First-principles data

At the PET-OMat-S+D3(BJ) (machine-learned potential) level, trigonal InGaAlAs₃ (P3m1) shows a bulk modulus of 63 GPa.

According to PBEsol, NaGeNO (Pca21) has a bulk modulus of 89 GPa.

According to MACE-MPA-0 (machine-learned potential), orthorhombic Cu₂NiSn (Cmcm) has a bulk modulus of 123 GPa.

At the PBE+D3(BJ) level, trigonal HfZrS₃Te (P3m1) shows a bulk modulus of 35 GPa.

At the PBE level, cubic Mg₃CdO₄ (Pm3̄m) shows a bulk modulus of 143 GPa.

At the PBEsol level, rock-salt ZrN (Fm-3m) shows a bulk modulus of 271 GPa. As measured, it has a bulk modulus of 248 GPa.

At the PBE level, Ta2AsP (Imm2) shows a bulk modulus of 190 GPa.

At the PBE level, rhombohedral ZnSiN₂ (R3m) shows a bulk modulus of 168 GPa.